Simulation summary

crystal; space group; system; expt.; theory; remark; result
barium nitridoborate (Ba3B2N4); P212121; -; volume = 19.25 Å³/atom (diffraction); r²SCAN+rVV10; -; volume 19.1 Å³/atom
NaNb3O8; P21/m; -; -; DD-r²SCANH with spin-orbit coupling; -; computed band gap 6.50 eV
Zr3NbC4; R-3m; -; -; r2SCAN; -; "density 6.85 g/cm³; energy above competing phases 7 meV/atom; cohesive energy 7.66 eV/atom; states at Fermi level 0.25 per eV per atom"
La2ZrS5; Pnma; neutral La vacancy, La-rich; -; r2SCAN; -; formation energy 8.09 eV
Bi11In20MoSe48; P1; -; -; r²SCAN+rVV10; -; "density 6.22 g/cm³; cohesive energy 3.20 eV/atom"
Mg2HgCdS4; I-42m; -; -; HSE06; -; computed band gap 2.62 eV
MgCr2F12; R-3; -; -; r²SCAN+rVV10; -; formation energy -2.73 eV/atom
Ca8CdZnFe6Si16O48; C2; -; -; r²SCAN+U; the magnetic order is undecided; "largest atomic moment 3.49 μB; magnetisation 0.10 T; lead of parallel spins over the best other order -1 meV per magnetic atom"
Sc5Sb4Te; Immm; -; -; r²SCAN+rVV10; -; magnetic moment 0.00 μB/atom
Cu16Zn8Sn7WS32; Cm; -; -; r²SCANh; -; "density 4.70 g/cm³; energy above competing phases 37 meV/atom"
NiRh4Ge2; Pnma; -; -; r2SCAN; -; formation energy -0.33 eV/atom
fcc nickel(111) slab; -; -; -; r2SCAN; on (111); "barrier to splitting gaseous H2O in r2SCAN 0.55 eV; barrier to splitting adsorbed H2O in r2SCAN 0.92 eV; transition-state energy for splitting H2O in r2SCAN 0.55 eV; energy of H2O's fragments side by side in r2SCAN -0.81 eV"
CaGa(HAsO4)(AsO4)·2H2O; P21; -; -; r²SCAN+rVV10; -; volume 11.6 Å³/atom
VCo4Ga3; I4/mmm; -; -; r2SCAN; the magnetic order is undecided; magnetic moment 0.00 μB/atom
Ca4CdO5; I4/m; -; -; r2SCAN; -; bulk modulus 122 GPa
Dy3GaO6; Cmc21; -; -; HSE06; 4f moments left out; magnetic moment 0.00 μB/atom
Cu3Hg2In3Te8; P-4; -; -; r²SCAN+rVV10; -; magnetic moment 0.00 μB/atom
Rb2CuVS4; Fddd; -; -; HSE06; -; computed band gap 2.32 eV
La5IrSe4; I4/m; -; -; r2SCAN; -; magnetic moment 0.00 μB/atom
CoNi12Ge3; P4/mmm; -; -; LDA; -; "density 9.71 g/cm³; energy above competing phases 27 meV/atom; states at Fermi level 0.80 per eV per atom"
BaCu2Sb2; P4/nmm; -; -; r²SCAN+rVV10; -; magnetic moment 0.00 μB/atom
CuAs2O6; C2/m; (001) surface; -; r2SCAN; may be polar; surface energy 1.21 J/m2
Ru2Be2Al; P4/mbm; -; -; r2SCAN; -; magnetic moment 0.00 μB/atom
AgBS2; I-42d; As on the S site; -; the study of a defect (r²SCAN, against HSE06's band edges); -; defect's formation energy in mid-gap, under the growth that favours it 1.29 eV
TaCu; P4/nmm; -; -; r²SCAN+rVV10; -; "shear modulus 42 GPa; Young's modulus 117 GPa"
Mg3Rh3Ga; Cmmm; -; -; r2SCAN; -; volume 16.2 Å³/atom
Pd6Ag5Sb; Immm; (100) surface; -; r2SCAN; -; surface energy 1.20 J/m2
Ti16C5N3; R-3m; -; -; r2SCAN; -; "density 4.63 g/cm³; energy above competing phases 36 meV/atom; cohesive energy 6.29 eV/atom; states at Fermi level 0.51 per eV per atom"
Fe3GaSi2; P212121; -; -; r2SCAN; -; "largest atomic moment 1.80 μB; magnetisation 0.74 T; size of the spin polarisation at Fermi level 59 %; lead of parallel spins over the best other order 36 meV per magnetic atom"
iron(III) tantalate (FeTaO4); I41md; -; -; r2SCAN; -; volume 11.1 Å³/atom
C18F16; P-1; -; -; r²SCAN+rVV10; -; formation energy -0.86 eV/atom
bismuth oxyselenide (Bi2O2Se); I4/mmm; -; -; HSE06; -; computed band gap 1.15 eV